optB86b-vdW+SOC gives Rb2MnFeC6N6 (Fm-3m) (+1% uniaxial strain along [111]) a net magnetization of 0.06 μB per atom.

DFT (r2SCAN) gives PbMn2SeTe2 (P3m1) (remark: not the ground state) a net magnetization of 1.67 μB per atom.

hybrid DFT (HSE06) predicts that D019 WCo3 (+0.8% biaxial strain in the (10-10) plane) has a net magnetization of 0.64 μB per atom.

PBEsol+SOC predicts that SmCo3B2 (P6/mmm) (-3.6% uniaxial strain along [0001], other dimensions held) has a net magnetization of 0.86 μB per atom. Measurements on unstrained SmCo3B2 (P6/mmm) find a saturation moment per atom of 0.03 μB (powder, 4.2 K, magnetization in fields to 5 T).

hybrid DFT (HSE06) predicts that MnIr3O8 (R-3m) (+1% uniaxial strain along [11-20]) (remark: doubtful: the cells may be in different spin or electronic states, so their differences needn't come from the stated change) has a net magnetization of 0.21 μB per atom.

DFT (LDA) gives Cu3P2O8 (P-1) (remark: not the ground state) a net magnetization of 0.13 μB per atom.

TM gives CoPt7 (Fm-3m) (spins ferromagnetic) (remark: doubtful) a net magnetization of 0.48 μB per atom.

PBEsol+SOC gives CoCr2Se4 (C2/m) a net magnetization of 0.98 μB per atom.

hybrid DFT (HSE06) gives BaCrF6 (Fm-3m) (spins parallel) a net magnetization of 0.25 μB per atom.

TM predicts that WCo2 (Fd-3m) (spins ferromagnetic) has a net magnetization of 0.29 μB per atom.

SOGGA predicts that Ca4AgTiN2 (Amm2) (on the lattice of Ca4AgSnN2) has a net magnetization of 0.39 μB per atom.

DFT (PBEsol) gives MnGeSe3 (Cmcm) a net magnetization of 0.62 μB per atom.

r2SCAN+rVV10 predicts that FePdSe4 (C2/m) (spins up-up-down) has a net magnetization of 0.13 μB per atom.

HSE12s predicts that BaFeSb2O6 (R3) has a net magnetization of 0.40 μB per atom.

DFT (PBEsol) gives Ti8MoWCo6 (I4/mmm) (on the lattice of Ti8MoWRh6) a net magnetization of 0.10 μB per atom.

MGGAC predicts that TaMoCo4Al2 (P4/mmm) (-1.5% biaxial strain in the (001) plane) has a net magnetization of 0.62 μB per atom.

DFT (LDA) predicts that Sr4CrFeO6 (C2/m) (+1.6% uniaxial strain along [001]) has a net magnetization of 0.00 μB per atom.

DFT (PBEsol) predicts that LiCr2IO6 (R3) has a net magnetization of 0.00 μB per atom.

WC predicts that tetrataenite (NiFe) (remark: not the ground state) has a net magnetization of 0.00 μB per atom. In the lab, Fe0.5Ni0.5 (alloy, Fm-3m) shows a saturation moment per atom of 1.69 μB (experimental value quoted from Swartzendruber et al.).

hybrid DFT (HSE06) predicts that NdAgSeTe (R-3m) has a net magnetization of 0.75 μB per atom.

DFT (PBEsol) predicts that Fe5Ir (Cmmm) (at 7.5 GPa) has a net magnetization of 2.07 μB per atom.

DFT (PBEsol) gives CoPt6Fe5 (Cmmm) (at 10 GPa) a net magnetization of 1.51 μB per atom.

DFT (r2SCAN) gives Mn3WO6 (R-3) (-1.5% uniaxial strain along [11-20]) (remark: not the ground state) a net magnetization of 1.50 μB per atom.

rVV10 predicts that C6H18Cr2N12 (R-3) (-0.8% uniaxial strain along [1-100]) has a net magnetization of 0.16 μB per atom.